zircon-type lutetium vanadate
functional: r²SCAN
atomic volume: 12.8 Å3/atom
observed: volume = 12.80 Å³/atom (298 K, diffraction)

La5Ge3C (P63/mcm)
functional: r²SCAN
atomic volume: 27.4 Å3/atom